Calculated properties

Compound & Symmetry & Case & experiment & Method & Result \\
\hline
B2 MgLa & - & - & volume 31.05 Å³/atom (diffraction) & LDA & V/N 29 A^3/atom \\
Ti$_2$AlN & P6$_3$/mmc, #194 & -2.4% biaxial strain in the (0001) plane & - & r2SCAN & DOS within ~0.2 eV of E$_F$ 0.434 states/eV per atom; E$_{strain}$ 17.71 meV/atom; average in-plane normal stress (+ tensile, − compressive) -9.527 GPa \\
2H-tin disulfide & - & +1% biaxial strain in the (0001) plane & - & PBE+D3 & V/N 24 A^3/atom \\
ordered Sc$_{0.5}$Al$_{0.5}$N & P3m1, #156 & -4.5% biaxial strain in the (0001) plane, other dimensions held & - & PBE & direction-averaged hole mass m$_h$ (harmonic mean) 1.847 m0; E$_{strain}$ 65.74 meV/atom; average in-plane normal stress (+ tensile, − compressive) -20.14 GPa \\
MoRu$_2$Al & P4/mmm, #123 & - & - & PBEsol & E$_{form}$ -0.3 eV per atom \\
rock-salt scandium phosphide & - & - & volume 18.74 Å³/atom (diffraction) & LDA & V/N 18 A^3/atom \\
LiPtAl$_2$ & Fm-3m, #225 & - & - & PBEsol & DOS within ~0.2 eV of E$_F$ 0.240 states/eV per atom; average Fermi velocity 10.01 10⁵ m/s; Hill-averaged shear modulus G$_H$ 68.64 GPa; Hill Young's modulus E$_H$ 176.0 GPa; C$_{11}$ 178.0 GPa; C$_{12}$ 112.6 GPa \\
TiTaNb$_2$ & P4mm, #99 & - & - & PBEsol & DOS within ~0.2 eV of E$_F$ 1.613 states/eV per atom; average Fermi velocity 3.842 10⁵ m/s; polarization-averaged intraband plasma energy 7.030 eV; ħω_p,ab 7.240 eV; Drude ħω_p (c-axis component) 6.591 eV; product of resistivity and electron mean free path, averaged over directions 4.795 10⁻¹⁶ Ω m² \\
K$_4$Cl$_3$F & Pm-3m, #221 & - & - & PBEsol & calculated electronic band gap 4.9 eV \\
ordered Mg$_{0.5}$Cd$_{0.5}$Se & P3m1, #156 & - & - & PBEsol & V/N 27 A^3/atom \\
hexagonal La2O3 & P-3m1 & - & - & PBEsol & lowest zone-centre optic mode frequency (negative when imaginary) 103.9 cm⁻¹; orientation-averaged phonon thermal conductivity at room temperature 4.071 W/(m K); basal-plane (⊥ c) lattice thermal conductivity at room temperature 4.123 W/(m K); lattice thermal conductivity κ$_L$ along c at room temperature 3.967 W/(m K); isotopically pure lattice thermal conductivity κ$_{pure}$ at room temperature, averaged over x, y and z 4.072 W/(m K) \\
gamma-titanium aluminide & P4/mmm, #123 & - & - & r2SCAN & V/N 16 A^3/atom \\